DFT results

When GeSe (Pnma) is measured, the smallest direct gap is 1.52 eV (nanostructure, 4 layers, diffuse reflectance). Calculations on a free-standing 2D crystal of α-GeSe (No. 62) (1 layer thick) with rSCAN yield a computed minimum direct band gap of 1.284 eV.
With DFT-PBE, we obtain for a neutral Ta antisite on the Sc site in orthorhombic Al3Sc2Ta2 (No. 65) (28-atom host supercell) an average DOS within approximately ±0.4 eV of the Fermi level of 0.554 states/eV per atom.
Calculations on a hexagonal SiSn(11-20) slab (No. 186) (8.5-Å-thick slab passivated with hydrogen) with DFT (LDA) (remark: doubtful: it includes the strain energy of another functional's geometry) yield a surface energy referenced to the bulk and molecular H2 of 0.261 J/m².
With MACE-MPA-0 (machine-learned potential), we obtain for trigonal CHfMoN (No. 156) an average volume per atom of 11 Å³/atom.
With DFT (LDA), we obtain for a tetragonal BrCsF(110) slab (No. 139) (d_slab = 9.1 Å) (remark: doubtful: it includes the strain energy of another functional's geometry) a surface energy σ of 0.2 J/m².
With DFT-PBE, we obtain for rhombohedral Hg2STe (No. 160) an average DOS within approximately ±0.2 eV of the Fermi level of 0.074 states/eV per atom.
With DFT-PBE, we obtain for a rock-salt MgSe(001) slab (d_slab = 16.3 Å) an E_vac − E_VBM of 5.3 eV.
Calculations on triclinic Ba2S3Se (No. 1) with PET-MAD-S 1.6 (machine-learned potential) yield a formation energy of -1.7 eV per atom.
With DFT (LDA), we obtain for the (100) surface of NiCu6 (C2/m) (4.1 Å film) a workfunction of 5.1 eV.
With PET-OMAD-S (machine-learned potential), we obtain for trigonal CHfNW (No. 157) a formation energy of -0.7 eV per atom.
With MACE-MPA-0 (machine-learned potential), we obtain for a neutral Ni vacancy defect in D019 Ni3Zr (No. 194) (24-site supercell, μ_Ni at the Ni-rich limit) a formation energy E_f of 1.5 eV.
Calculations on a monoclinic MoP2(100) slab (No. 12) (d_slab = 14.9 Å) with DFT-PBE yield a workfunction of 4.6 eV.